Calculated properties

| Compound | Space group | System | Method | Result | observed |
|---|---|---|---|---|---|
| MnB31N32 | #215 | - | DFT (r2SCAN) | theoretical band gap 0.24 eV | - |
| Cd2Si2SbAs3 | #5 | - | DFT (r2SCAN) | magnetization M 0.00 μB per atom | - |
| spinel Fe2TiO4 | #227 | - | hybrid DFT (HSE06) | cell volume per atom 11.0 Å³/atom | volume = 11.14 Å³/atom (diffraction) |
| LiZn5Ti12O30 | Cm | - | DFT (r2SCAN) | K0 159 GPa | - |
| Mn4CoSb4 | C2/m | - | DFT (r2SCAN) | highest magnetic moment on any atom 3.74 Bohr magnetons; μ0M 1.04 T; Fermi-level spin polarization magnitude 35 %; energy gain of the FM state over the most stable alternative spin configuration 23.7 meV per magnetic atom | - |
| RbMg6(BF4)F12 | #12 | - | DFT (r2SCAN) | cell volume per atom 13.4 Å³/atom | - |
| SrCuZnGaS4 | #144 | - | HSEsol | formation energy from the elements -1.18 eV per atom | - |
| Lu2Si4CN6 | P21/c | (010) surface | DFT (r2SCAN) | surface energy 1.87 J/m² | - |
| Y9Pt6Ga27H | #44 | treated as non-magnetic | DFT (r2SCAN) | cell volume per atom 18.0 Å³/atom | - |
| Ti4Pt2C2N | #164 | - | DFT (PBEsol) | ρ_calc 9.82 g/cc; ΔE vs. competing phases 95 meV per atom; DOS at the Fermi level 0.56 per eV per atom | - |
| ferroelectric BaAl2O4 | - | - | DFT (r2SCAN) | modulus of rigidity 42 GPa; elastic modulus 109 GPa | - |
| PtTlPb | #129 | - | r2SCAN+rVV10 | ρ_calc 13.66 g/cc; ΔE vs. competing phases 23 meV per atom; cohesion energy 4.03 eV per atom; DOS at the Fermi level 0.38 per eV per atom | - |
| Mg2CdS3(21-31) slab | #156 | - | DFT (r2SCAN) | surface energy 0.65 J/m² | - |
| CuBe2AlTe4 | Pmn21 | (210) surface | r2SCAN+rVV10 | surface energy 0.51 J/m² | - |
| La5Si4 | #191 | N_i defect | DFT (r2SCAN) | binding energy of an extra nitrogen atom to the host lattice 2.83 eV; lattice volume expansion due to a single nitrogen interstitial 3.3 Å3; net cell magnetic moment change ΔM for one added N atom -0.97 Bohr magnetons | - |
| olivine-type BeAl2O4 | - | - | r2SCAN+U | cell volume per atom 8.1 Å³/atom | volume = 8.12 Å³/atom (298 K, diffraction) |